DFT results

| Crystal | Space group | Case | Functional | Remark | net spin moment [μB/atom] | measured |
|---|---|---|---|---|---|---|
| NiMn2S4 | #227 | - | PBEsol | - | 0.66 | - |
| GdZnTl | #194 | +1.6% biaxial strain in the (0001) plane | PBE | - | 2.47 | - |
| hcp cobalt | - | - | r2SCAN | - | 1.76 | saturation moment per atom = 1.72 μB (extrapolated to 0 K) |
| Co2TcO4 | #74 | - | PBE+U | - | 0.42 | - |
| RuFe2Pt | #123 | -0.5% biaxial strain in the (001) plane | optB88-vdW | - | 0.00 | - |
| Cd2VO4 | #95 | - | r2SCAN | - | 0.14 | - |
| stannite-type copper manganese tin sulfide | - | - | PBEsol | - | 0.60 | saturation moment per atom = 0.5875 μB (in a saturating field, 1.4 K, vibrating-sample magnetometry) |
| Pb2TiRuO6 | #25 | +1.6% biaxial strain in the (001) plane, other dimensions held | PBE | - | 0.10 | - |
| barium monoferrite (BaFe2S4) | - | +2% uniaxial strain along [100] | r2SCAN | - | 0.00 | - |
| W2CoAl5 | #123 | +0.5% uniaxial strain along [100] | LAK | - | 0.25 | - |
| CoAg | #156 | -1.5% biaxial strain in the (0001) plane | optB88-vdW | - | 0.81 | - |
| neodymium oxytelluride (Nd2O2Te) | #164 | - | r2SCAN+D3(BJ) | - | 1.20 | - |
| VSbO3 | #99 | - | LDA | not the ground state | 0.00 | - |
| MoFeNi2P2 | #38 | +2% biaxial strain in the (001) plane, other dimensions held | PBEsol | - | 0.32 | - |
| Co3Cu2 | #164 | - | BLYP | - | 0.91 | - |
| EuZn2CSe | #156 | -3% biaxial strain in the (0001) plane, other dimensions held | PBE | - | 1.40 | - |